First-principles data

crystal	space group	system	theory	incompressibility [GPa]	expt.
InBP₂	P4̄m2	-	GGA-PBE	93	-
Ru₄Pt₂NiAl₇	P4mm	-	MACE-MPA-0 (machine-learned potential)	197	-
AgCu₃As₄S₄	Pm	-	PET-OMat-S (machine-learned potential)	61	-
WZ indium phosphide	-	-	GGA-PBEsol	67	InP (zincblende, F-43m): bulk modulus = 71.1 GPa (300 K, derived from measured elastic constants, ultrasonic wave velocity)
HfSi₃C₂Ge₂	Cm	-	MACE-MPA-0 (machine-learned potential)	106	-
Al₂InGaO₆	R3	-	SevenNet-l3i5 (machine-learned potential)	196	-
Al₃BN₄	P4̄3m	-	DFT-LDA	242	-
CdHgSe₂	Pmn2₁	-	GGA-PBE	43	-
CsGaF4	I-4m2	-	GGA-PBE	12	-
ZrOSe	P4/nmm	-	GGA-PBEsol	160	-
TaNbC2	P-6	-	SevenNet-0 (machine-learned potential)	297	-
α-tin	Fd3̄m	-	WC	43	bulk modulus = 42.6 GPa (α (diamond cubic))
CsYF₄	R3̄m	-	PET-MAD-S 1.6+D3(BJ) (machine-learned potential)	57	-
LaMn4Ga8	I4/mmm	-	PET-OMat-S (machine-learned potential)	75	-
FeSi-type ruthenium monosilicide	-	-	PW91	205	-
Ti2N2O	Cmc21	-	GGA-PBEsol	103	-
Al₃PAs₂	P3m1	lattice fixed to that of Ga₃PAs₂	GGA-PBEsol	81	-
Pb6HgZnSe8	P2/m	-	MACE-MPA-0 (machine-learned potential)	25	-
PdRu	P4/mmm	lattice fixed to that of NiRu	GGA-PBEsol	553	-
ZrPdTe2S2	P2/m	-	PET-OMat-S (machine-learned potential)	34	-
cadmium telluride (CdTe)	-	-	r2SCAN meta-GGA	40	bulk modulus = 42 GPa (zincblende, powder, high-pressure XRD)
boron nitride (BN)	P6̄m2	-	r2SCAN+rVV10	146	BN (cubic, F-43m): bulk modulus = 400 GPa
Hg4S3Te	Cm	-	PET-MAD-S 1.6 (machine-learned potential)	47	-
LiRuGa2	Fm-3m	-	PET-OMat-S (machine-learned potential)	110	-